At the ωB97X level, silicon sesquioxide in P2_1/c, monoclinic shows a calculated minimum direct band gap of 6.674 eV.
According to TASK, As2Se3 in C2/m (-1.5% uniaxial strain along [010], other dimensions held) has a calculated minimum direct band gap of 1.190 eV. As measured, unstrained As2Se3 (phase not stated) has a smallest direct gap of 2.2 eV (single crystal, optical absorption and photoconduction).
At the HSE06 level, MgCaLi2Br4Cl2 in P1, triclinic (ε_[010] = +1%, uniaxial) shows a calculated minimum direct band gap of 5.821 eV.
At the HSE06 level, RbZnP in P-6m2 shows a calculated minimum direct band gap of 1.425 eV.
At the LDA level, Cd4S3Se in P-4m2, tetragonal shows a calculated minimum direct band gap of 0.622 eV.
According to LDA, AlB3P4 in Cm has a calculated minimum direct band gap of 0.725 eV.
At the HSE12s level, LiCu2SbS4 in I-4 shows a calculated minimum direct band gap of 1.774 eV and a hole effective mass (harmonic mean over directions) of 0.618 m_0.
According to r²SCAN50, Ga6AsSb5 in Pmm2, orthorhombic has a calculated minimum direct band gap of 2.777 eV.
At the v2-sregTM level, antifluorite lithium telluride ((001)-plane biaxial strain: -0.5%) shows a calculated minimum direct band gap of 3.591 eV.
According to HLE17, Rb2NaP in P63/mmc (-0.75% biaxial strain in the (0001) plane) has a calculated minimum direct band gap of 0.933 eV.
According to PBEsol, YCaAgF6 in P3, trigonal has a calculated minimum direct band gap of 3.624 eV.
At the DSH level, ZnCdSSe in P3m1, trigonal shows a calculated minimum direct band gap of 2.319 eV. When Cd0.5Zn0.5S0.5Se0.5 (wurtzite, P63mc) is measured, the band gap is 2.45 eV (film, 300 K, optical transmission).